[hybrid DFT (HSE06)] YMn2Si2 (space group Fmmm): net magnetic moment μ = 1.56 μ_B/atom
[GAM] YPd4Ag (space group F-43m): formation energy = -0.42 eV per atom
[DFT (PBEsol)] Ta4CuAu2 (space group Cmmm), on the lattice of Ta4CuNi2: lowest optical phonon frequency at Γ (imaginary shown as negative) = 80.61 cm⁻¹
[WC] LiAgIn2S4 (space group I-4): calculated electronic band gap = 1.19 eV
[PET-OMAD-S (machine-learned potential)] ordered SnHg2Se2.5Te0.5 (space group P3m1): Voigt–Reuss–Hill shear modulus = 5.03 GPa, Hill-averaged Young's modulus = 14.28 GPa, elastic constant C11 = 60.60 GPa, elastic constant C12 = 56.65 GPa, elastic constant C13 = 27.01 GPa, elastic constant C33 = 20.67 GPa
[hybrid DFT (HSE06)] MgAl2Se4 (space group I-42m), -1.5% biaxial strain in the (001) plane: calculated electronic band gap = 3.10 eV
[HISS] PbSi5C6 (space group P31m): calculated minimum direct band gap = 3.914 eV
[DFT (PBEsol)] Sc2CF2 (space group P-3m1) (remark: doubtful): c-axis κ_lat at 300 K = 2.779 W m-1 K-1
[DFT (r2SCAN)] BeGaAlTe4 (space group I-4), +0.8% biaxial strain in the (001) plane (remark: without LO-TO splitting): highest phonon wavenumber at q = 0 (without LO–TO splitting) = 439 cm⁻¹
[hybrid DFT (HSE06)] ZnGa2SeS3 (space group Cm): calculated electronic band gap = 2.70 eV
[SevenNet-l3i5 (machine-learned potential)] Ag2Au2SnPbO4 (space group C2) (remark: without LO-TO splitting): highest phonon wavenumber at q = 0 (without LO–TO splitting) = 508 cm⁻¹
[DFT (PBEsol)] La2YFe2RuSi6 (space group C2/m): longitudinal acoustic velocity (polycrystalline average) = 5.809 km/s, v_t (polycrystal) = 2.969 km/s, Debye temperature derived from elastic moduli = 381.2 K
[PET-OMAD-S (machine-learned potential)] Hf2Ta3VC6 (space group P3m1): volume = 11.0 A^3/atom
[hybrid DFT (HSE06)] Sr2SiF8 (space group C2/m): formation energy = -3.76 eV per atom
[DFT-LDA] SnGe5 (space group P3m1), at 3 GPa: calculated electronic band gap = 0.00 eV
[r2SCAN+D4] Cu2ZnSiS4 (space group Pc), -1.5% biaxial strain in the (001) plane: volume = 17.4 A^3/atom [lab value: unstrained Cu2ZnSiS4 (Pmn21): volume 18.26 Å³/atom (296 K, diffraction)]
[DD-RSH-CAM] chalcostibite CuSbS2 (space group Pnma), -0.5% uniaxial strain along [001]: calculated minimum direct band gap = 1.702 eV [lab value: unstrained CuSbS2 (orthorhombic chalcostibite, Pnma): smallest direct gap 1.41 eV (powder, UV-VIS-NIR diffuse reflectance)]
[DFT (r2SCAN)] TaO (space group Fm-3m): volume = 11.1 A^3/atom [lab value: volume 10.81 Å³/atom (diffraction)]
[MACE-MPA-0 (machine-learned potential)] HfIn3N4 (space group Pm-3m): Voigt–Reuss–Hill shear modulus = 69.83 GPa, Hill-averaged Young's modulus = 182.9 GPa, maximum phonon frequency at Γ (simulation cell) = 399.7 cm⁻¹, mixing enthalpy with respect to Fm-3m HfN and Fm-3m InN = 120.8 meV per atom, Poisson's ratio (Hill) = 0.310, longitudinal acoustic velocity (polycrystalline average) = 5.217 km/s
[DFT-LDA] Cu2CdSiSe2Te2 (space group Fmm2): formation energy = -0.22 eV per atom
[AM05] Al3PAs2 (space group P3m1): volume = 22.1 A^3/atom
[DFT (r2SCAN)] BaAl (space group Pm-3m): volume = 36.1 A^3/atom
[DFT (PBEsol)] SrRhZnAl2 (space group I4mm): calculated electronic band gap = 0.00 eV
[DFT (PBEsol)] La4N3 (space group Pm-3m) (remark: without LO-TO splitting): highest phonon wavenumber at q = 0 (without LO–TO splitting) = 276 cm⁻¹
[r2SCAN+D3(BJ)-ATM] CaTlO6Br (space group P312), on the lattice of CaTlO6I (remark: doubtful): ⟨ε_∞⟩ = 4.170, n_∞ (orientational average) = 2.042
[DFT (PBEsol)] ZnHgSe2 (space group P3m1): compression modulus = 56 GPa
[MACE-MPA-0 (machine-learned potential)] CaAgSn (space group C2): volume = 25.1 A^3/atom
[SOGGA] Lu2NiZn (space group Fm-3m): formation energy = -0.36 eV per atom
[DFT (PBEsol)] MnAg2AuS4 (space group I-42m), -0.5% biaxial strain in the (001) plane: net magnetic moment μ = 0.24 μ_B/atom
[hybrid DFT (HSE06)] AgZn4 (space group C2/m): density of states within about 0.2 eV of the Fermi energy = 0.241 states/eV per atom
[PBEsol+DMFT] HfZrRu2Sb2 (space group P-4m2): largest long-lived d-shell local moment in the paramagnetic state = 0.112 Bohr magnetons, largest instantaneous d-shell magnetic moment = 1.445 Bohr magnetons, effective mass enhancement = 1.072
[DFT (PBEsol)] CaYCuAg (space group F-43m): elastic constant C44 = 31.90 GPa, isotropically averaged Drude plasma energy = 5.381 eV, direction-averaged ρλ = 9.733 10⁻¹⁶ Ω m², Poisson's ratio (Hill) = 0.304, longitudinal acoustic velocity (polycrystalline average) = 4.138 km/s, v_t (polycrystal) = 2.196 km/s